{"compound": "orthorhombic CrMnIrNi", "space_group": "No. 47", "method": "WC", "remark": "not the ground state; doubtful", "V/N [Å3/atom]": 11.6}
{"compound": "tetragonal Rh₂CoPb", "space_group": "No. 139", "method": "optB86b-vdW", "density of states within about 0.2 eV of the Fermi energy [states/eV per atom]": 1.078, "average electron speed at the Fermi level [10⁵ m/s]": 2.603, "electron spin polarization in an energy window around E_F [%]": -47.89, "largest local spin magnetic moment μ_spin [μB]": 1.655}
{"compound": "ST12 Si", "measured": "Si (Fd-3m): bulk modulus 97.7 GPa", "method": "r2SCAN", "bulk modulus [GPa]": 84}
{"compound": "tetragonal CrAl₃", "space_group": "No. 139", "method": "HSE06", "remark": "not the ground state", "magnetic moment [μB/atom]": 0.67}
{"compound": "PtCu3", "space_group": "Pmm2", "system": "-2% uniaxial strain along [010]", "method": "PBEsol", "first-shell Cu bond distance (max.) [Å]": 2.773, "average transverse strain [%]": 0.594}
{"compound": "tetragonal RaAgSCl", "space_group": "No. 129", "method": "PET-MAD-S 1.6 (machine-learned potential)", "polycrystalline shear modulus in the Voigt-Reuss-Hill approximation [GPa]": 4.97, "Hill-averaged Young's modulus [GPa]": 14.35, "elastic modulus C11 [GPa]": 54.73, "elastic modulus C12 [GPa]": 36.18, "elastic modulus C13 [GPa]": 34.56, "elastic modulus C33 [GPa]": 56.13}
{"compound": "HgAsSb", "space_group": "P4/nmm", "method": "HSE06", "remark": "doubtful: it includes the strain energy of another functional's geometry", "formation energy per atom [eV atom⁻¹]": 0.09}
{"compound": "trigonal Ta₃Mn₅Co₃Zn", "space_group": "No. 156", "method": "SevenNet-l3i5 (machine-learned potential)", "elastic modulus C44 [GPa]": 54.18, "Poisson's ratio (Voigt–Reuss–Hill average)": 0.370, "longitudinal wave speed c_L in a polycrystal [km/s]": 5.227, "aggregate shear-wave velocity V_S [km/s]": 2.375, "Θ_D (elastic) [K]": 340.8}
{"compound": "monoclinic Fr₃CuAg₂Bi₂", "space_group": "No. 12", "method": "PBEsol", "formation energy per atom [eV atom⁻¹]": -0.13}
{"compound": "cubic Rh", "space_group": "No. 225", "system": "+2.4% uniaxial strain along [111]", "method": "WC", "density of states within about 0.2 eV of the Fermi energy [states/eV per atom]": 1.370, "average electron speed at the Fermi level [10⁵ m/s]": 5.843}
{"compound": "orthorhombic BaIrIn₂", "space_group": "No. 63", "measured": "volume 25.71 Å³/atom (diffraction)", "method": "PBEsol", "V/N [Å3/atom]": 25.1}
{"compound": "tetragonal Ca₃Cu₂O₄Cl₂", "space_group": "No. 139", "system": "-1% biaxial strain in the (100) plane", "method": "LAK", "density of states within about 0.4 eV of the Fermi energy [states/eV per atom]": 0.142}
{"compound": "SiO2", "space_group": "Ama2", "measured": "SiO2 (amorphous): electron mass 0.5 m_e (film, tunnelling effective mass, thermally grown thin oxide, Fowler-Nordheim tunnelling)", "method": "TASK", "electron band mass [m0]": 0.58}
{"compound": "nitronium nitrate (N₂O₅)", "space_group": "No. 194", "system": "at 0.5 GPa", "measured": "N2O5 (P63/mmc) at ambient pressure: volume 11.89 Å³/atom (diffraction)", "method": "MACE-MPA-0+D3(BJ) (machine-learned potential)", "V/N [Å3/atom]": 12.3}
{"compound": "monoclinic Sr₂SnBr₈", "space_group": "No. 12", "method": "HSE06+BSE", "median optical excitation energy [eV]": 6.532}
{"compound": "cubic TiWMn₄", "space_group": "No. 216", "method": "PBEsol+DMFT", "largest screened d-shell local moment in the paramagnetic phase [μB]": 0.533, "largest instantaneous d-shell moment m_inst [μB]": 2.051, "QP mass enhancement": 1.488}
{"compound": "chalcopyrite ZnSnAs₂", "system": "+1.5% biaxial strain in the (001) plane", "measured": "unstrained ZnSnAs2 (I-42d): volume 25.04 Å³/atom (diffraction)", "method": "HSE06", "V/N [Å3/atom]": 25.8}
{"compound": "cubic Bi₁₂HfO₂₀", "space_group": "No. 197", "system": "+3.6% biaxial strain in the (001) plane", "method": "r2SCAN", "computed band-gap energy [eV]": 2.71}
{"compound": "monoclinic MnGeI₄", "space_group": "No. 12", "method": "rVV10", "polycrystalline shear modulus in the Voigt-Reuss-Hill approximation [GPa]": 10.07, "Hill-averaged Young's modulus [GPa]": 25.94, "largest local spin magnetic moment μ_spin [μB]": 4.518, "Poisson's ratio (Voigt–Reuss–Hill average)": 0.288}
{"compound": "rhombohedral Pb₅SnZnSe₇", "space_group": "No. 160", "method": "MACE-MPA-0 (machine-learned potential)", "V/N [Å3/atom]": 28.4}
{"compound": "brookite (TiO₂)", "system": "+1.5% biaxial strain in the (001) plane", "measured": "unstrained TiO2 (brookite, Pbca): band gap 3.23 eV", "method": "GFN1-xTB (tight binding)", "computed smallest valence-to-conduction band gap at the same k-point [eV]": 2.100}
{"compound": "orthorhombic K₂AgAuS₂", "space_group": "No. 40", "method": "PBEsol", "polycrystalline shear modulus in the Voigt-Reuss-Hill approximation [GPa]": 18.55, "Hill-averaged Young's modulus [GPa]": 47.90, "highest Γ-point phonon frequency of the simulation cell [cm⁻¹]": 307.8, "energy relative to the P6̄m2 ordering with 0% unlike pairs [meV/atom]": 5.069, "Poisson's ratio (Voigt–Reuss–Hill average)": 0.291, "longitudinal wave speed c_L in a polycrystal [km/s]": 3.513}
{"compound": "tetragonal Pt₆AgAu", "space_group": "No. 123", "system": "-3% biaxial strain in the (001) plane", "method": "r2SCAN-L", "density of states within about 0.2 eV of the Fermi energy [states/eV per atom]": 0.991, "average in-plane normal stress (+ tensile, − compressive) [GPa]": -6.556}
{"compound": "ZrPt2In", "space_group": "P42/mmc", "method": "SevenNet-0 (machine-learned potential)", "remark": "doubtful: it relaxed to a cell whose proportions differ from the given one's by over 8%", "V/N [Å3/atom]": 18.6}
{"compound": "C2N2Se3", "space_group": "Pnma", "system": "on the lattice of C2N2S3", "method": "rVV10", "bulk modulus [GPa]": 31}
{"compound": "orthorhombic Zr₆FeCd₅", "space_group": "No. 71", "system": "at 6 GPa", "method": "HSE06", "V/N [Å3/atom]": 19.6}
{"compound": "Ti3CrTe6", "space_group": "R-3", "method": "PBEsol", "frequency of the lowest Γ-point optical mode (negative values denote imaginary frequencies) [cm⁻¹]": 85.84}
{"compound": "cubic Zn₂AgS₄", "space_group": "No. 227", "method": "r2SCAN", "calculated density [g/cm³]": 4.522, "average distance from each atom to its closest neighbor [Å]": 2.421, "lattice parameter along the a axis [Å]": 10.25, "average distance from the Zn site to its 6 nearest neighbors [Å]": 2.461}
{"compound": "tetragonal HfZrTi₂Cr₂Ru₂", "space_group": "No. 115", "method": "PBEsol", "computed band-gap energy [eV]": 0.00}
{"compound": "monoclinic C₈H₁₈N₂O₄", "space_group": "No. 12", "system": "at 4 GPa", "method": "GLLB-SC", "remark": "doubtful", "electron band mass [m0]": 2.16}
{"compound": "LaCd2SiN", "space_group": "Cmcm", "method": "PBEsol", "V/N [Å3/atom]": 19.3}
{"compound": "In3NSb2", "space_group": "Cm", "method": "PBEsol", "calculated density [g/cm³]": 7.128, "average distance from each atom to its closest neighbor [Å]": 2.408, "cell length b [Å]": 5.687, "length of lattice vector c [Å]": 8.032, "average distance from the N site to its 6 nearest neighbors [Å]": 2.633}